Calculations on the (0001) face of Ta<sub>2</sub>GeC in P6<sub>3</sub>/mmc, no. 194 with r2SCAN yield an adsorption energy of H by r2SCAN of -1.21 eV. Calculations on the (100) face of RuNbO<sub>4</sub> in I4<sub>1</sub>md, no. 109 with PET-MAD, on structures that it relaxed and DFT didn't (remark: on (100), with the saddle 0.31 eV below the gas) yield a barrier to splitting gaseous H2O by a learned potential, which relaxed the structures of 0.00 eV. With r2SCAN, we obtain for La<sub>2</sub>MoO<sub>6</sub> in I4<sub>1</sub>/acd, no. 142 a calculated band gap of 3.0 eV. As measured, La2MoO6 (I41/acd) has an optical gap of 3.65 eV (at an unstated temperature, by reflection spectroscopy, on a powder). Calculations on the (110) face of Sc<sub>5</sub>Te<sub>4</sub> in I4/m, no. 87 with RPBE yield an adsorption energy of whole CO2 in RPBE of -1.61 eV. With r2SCAN, we obtain for the (001) face of FeCo<sub>6</sub>Ga<sub>3</sub> in P2<sub>1</sub>/m, no. 11 a surface energy of 2.0 J/m2. With r2SCAN+rVV10, we obtain for LiCu<sub>2</sub>PSe<sub>4</sub> in Pmn2<sub>1</sub>, no. 31 a formation energy of -0.4 eV/atom. With r2SCAN+rVV10, we obtain for the (110) face of RbYBr<sub>4</sub> in C2/c, no. 15 an ionization energy of 6.7 eV. Calculations on ZrNbTe<sub>4</sub> in C2/m, no. 12 with r2SCAN+rVV10 yield a shear modulus of 23 GPa and a Young's modulus of 55 GPa.